monoclinic Cr3Se4: calculated and measured properties

### Resistivity at 300 K
| source | value | notes |
|---|---|---|
| PBEsol | 63 μΩ cm | calculated |
| expt. | 1100 μΩ cm | polycrystal, 300 K, van der Pauw |

### Density
| source | value | notes |
|---|---|---|
| r2SCAN+rVV10 | 5.68 g/cm³ | calculated |
| PBE | 5.596 g/cm³ | calculated |
| r2SCAN | 5.59 g/cm³ | calculated |
| expt. | 5.818 g/cm³ | monoclinic, NiAs-related, X-ray density, X-ray diffraction |